Computed values

Q: What does mBEEF give for VIrRh [P63/mmc]?
A: The average volume per atom is 13.4 A^3/atom.

Task: estimate the r2SCAN result for Nb2TiSiC4 [P3m1].
Answer: average volume per atom 12.9 A^3/atom

Task: estimate the r2SCAN result for Rb2ZnGeSe4 [I-42m] (-3% biaxial strain in the (100) plane).
Answer: average volume per atom 27.3 A^3/atom

Q: What does optB86b-vdW give for wurtzite cadmium selenide (-2.25% uniaxial strain along [11-20])?
A: The average volume per atom is 28.9 A^3/atom.
Experiment gives unstrained CdSe (P63mc) a volume of 28.05 Å³/atom (diffraction).

Q: What does r2SCAN give for Zr4CdGa [I422]?
A: The average volume per atom is 21.4 A^3/atom.

Task: estimate the PET-OMAD-S+D3(BJ) (machine-learned potential) result for BaSr2CaTe4 [P2/m] (+0.5% biaxial strain in the (100) plane).
Answer: average volume per atom 34.8 A^3/atom

Q: What does SG4 give for indium tantalate [Cmmm]?
A: The average volume per atom is 12.4 A^3/atom.
In the lab, InTaO4 (P2/c) shows a volume of 11.98 Å³/atom (diffraction).

Task: estimate the SG4 result for Ga4NAs3 [Cm].
Answer: average volume per atom 19.3 A^3/atom

Q: What does LDA give for GaPS2Se2 [C2]?
A: The average volume per atom is 22.6 A^3/atom.

Q: What does vdW-DF3-opt1 give for Ta2Pb [I4/mmm]?
A: The average volume per atom is 19.6 A^3/atom.

Q: What does rVV10 give for TaTi3S4Se4 [P3m1]?
A: The average volume per atom is 21.2 A^3/atom.

Q: What does GFN1-xTB (tight binding) give for Ga4CO4 [I-4] (+0.5% uniaxial strain along [110])?
A: The average volume per atom is 14.1 A^3/atom.

Q: What does HSE06 give for CdZn4S4Te [R3m]?
A: The average volume per atom is 22.8 A^3/atom.

Task: estimate the PET-OMat-S (machine-learned potential) result for rhombohedral lanthanum ferrite.
Answer: average volume per atom 12.5 A^3/atom
When LaFeO3 (Pnma) is measured, the volume is 12.14 Å³/atom (275 K, diffraction).

Task: estimate the r2SCAN result for Ru3CuAl4 [P4/mmm].
Answer: average volume per atom 13.2 A^3/atom

Q: What does rigid-ion Morse (force field) give for K2NiF4-type dicalcium silicate (+1% biaxial strain in the (100) plane)?
A: The average volume per atom is 11.1 A^3/atom.
When unstrained Ca2SiO4 (P21/c) is measured, the volume is 12.32 Å³/atom (diffraction).

Q: What does r2SCAN+SOC give for V2Mo [I4/mmm]?
A: The average volume per atom is 13.9 A^3/atom.

Q: What does PET-OMat-S (machine-learned potential) give for Cu2CdSnTe2S2 [Fmm2]?
A: The average volume per atom is 26.1 A^3/atom.

Task: estimate the SCAN+rVV10 result for Cd3HgZn2Te6 [P3m1].
Answer: average volume per atom 32.1 A^3/atom

Q: What does PET-MAD-S 1.6+D3(BJ) (machine-learned potential) give for HfTiSi2O8 [C222] (-0.75% uniaxial strain along [010])?
A: The average volume per atom is 10.5 A^3/atom.

Q: What does r2SCAN give for TaNi4Al5 [P4/mmm]?
A: The average volume per atom is 12.7 A^3/atom.

Task: estimate the LDA result for Ba2CoGa [R3m].
Answer: average volume per atom 31.7 A^3/atom

Task: estimate the SevenNet-0+D3(BJ) (machine-learned potential) result for RhAlBr6 [C2].
Answer: average volume per atom 26.8 A^3/atom

Q: What does r2SCAN+SOC give for TaRhPt [Imm2]?
A: The average volume per atom is 15.4 A^3/atom.

Q: What does r2SCAN give for CuNi3In4 [Im-3m]?
A: The average volume per atom is 15.4 A^3/atom.

Q: What does TM give for Cu3TaSeS2Te [Cm]?
A: The average volume per atom is 21.5 A^3/atom.

Q: What does PBEsol give for strontium digermanide [I4_1/amd]?
A: The average volume per atom is 24.8 A^3/atom.
As measured, SrGe2 (P-3m1) has a volume of 25.11 Å³/atom (diffraction).

Q: What does SCAN+rVV10 give for manganese monoboride [Cmcm]?
A: The average volume per atom is 8.2 A^3/atom.
As measured, MnB (Pnma) has a volume of 8.59 Å³/atom (300 K, diffraction).

Task: estimate the r2SCAN+D4 result for Rb2Ca2SbBi [P4mm] (+3% uniaxial strain along [100]).
Answer: average volume per atom 42.4 A^3/atom

Task: estimate the rVV10 result for SnF2Cl2 [P2/c] (at 4.5 GPa).
Answer: average volume per atom 18.0 A^3/atom

Q: What does r2SCAN give for Ag3O [P-31m]?
A: The average volume per atom is 15.2 A^3/atom.
Measurements on it find a volume of 15.16 Å³/atom (diffraction).

Q: What does LDA give for HfPtNiAl [F-43m]?
A: The average volume per atom is 14.7 A^3/atom.